Compound	Space group	Case	Functional	Remark	Result	measured
Hf3Sn2S2Se8	P-3m1	Pb substituting for Sn, 1 in 6	HISS	doubtful	calculated widest gap near the Fermi level 0.744 eV	-
Sr₃GeSe₄	No. 31	neutral Ge-site vacancy, supercell size: 32 atoms	HISS	doubtful: the cell, or its vacuum, may be too small for this result	calculated widest gap near the Fermi level 1.337 eV; calculated gap between filled and empty levels 1.337 eV	-
Ti₂GeO₆	No. 136	Hf substituting for Ti, 1/8 substitution	DFT-HSE06	-	calculated widest gap near the Fermi level 3.111 eV; calculated gap between filled and empty levels 3.111 eV	-
β-TaLi₃O₄	-	P substituting for O (site 4 of 4), 1/16 substitution	B1WC	-	calculated widest gap near the Fermi level 1.396 eV; calculated gap between filled and empty levels 1.276 eV; net spin moment of the cell 1 μB; largest spin moment on one atom 0.339 μB	undoped TaLi3O4 (C2/c): smallest direct gap 4.85 eV (diffuse reflectance)